1. ThTe2I2 (C2/m): r2SCAN+D4 mean atomic volume 41.0 Å³/atom [lab value: volume = 39.44 Å³/atom (diffraction)]
2. LiTaMoO6 (P31c): r2SCAN mean atomic volume 10.9 Å³/atom